First-principles data

Calculations on As4LaSc3 (Cmmm) with MACE-MPA-0 (machine-learned potential) yield an enthalpy of formation of -1.36 eV atom⁻¹.
With DFT (PBEsol), we obtain for CoIrNb2Si2 (P-4m2) (1 + 1 superlattice) an enthalpy of formation of -0.70 eV atom⁻¹.
With SevenNet-l3i5 (machine-learned potential), we obtain for Ag3Al (Pmmn) an enthalpy of formation of -0.07 eV atom⁻¹.
With PET-MAD-S 1.6 (machine-learned potential), we obtain for chalcopyrite AgInS2 (I-42d) an enthalpy of formation of -0.59 eV atom⁻¹.
Calculations on Ge3Pt4SiTa4 (Pm) with r2SCAN meta-GGA yield an enthalpy of formation of -0.53 eV atom⁻¹.
In the lab, FeLaO3 (Pnma) shows a formation enthalpy of -1374 kJ/mol (298 K). Calculations on FeLaO3 (Pm-3m) with vdW-DF2 (remark: doubtful: it includes the strain energy of another functional's geometry) yield an enthalpy of formation of -2.64 eV atom⁻¹.
Calculations on Ge4SPoTe2 (Fmm2) with LAK (remark: doubtful: it includes the strain energy of another functional's geometry) yield an enthalpy of formation of 0.06 eV atom⁻¹.
Experiment gives BaO2 (I4/mmm) a formation enthalpy of -634.3 kJ/mol (single crystal, 298 K). With RPA@r2SCAN, we obtain for tetragonal BaO2 (I4/mmm) an enthalpy of formation of -2.15 eV atom⁻¹.
Calculations on Te4VZr (P-3m1) (1 + 1 superlattice) with r2SCAN+D3(BJ) yield an enthalpy of formation of -0.72 eV atom⁻¹.
With MACE-MPA-0 (machine-learned potential), we obtain for Co3Ge2PtSi2Zr2 (Pm) (2 + 2 superlattice) an enthalpy of formation of -0.67 eV atom⁻¹.
Calculations on S4Se3Sn2TeZr2 (P3m1) (2 + 2 superlattice) with r2SCAN+D3(BJ) yield an enthalpy of formation of -1.05 eV atom⁻¹.
Calculations on GeSiY (P6/mmm) (3 + 3 superlattice) with PET-OMAD-S (machine-learned potential) yield an enthalpy of formation of -0.58 eV atom⁻¹.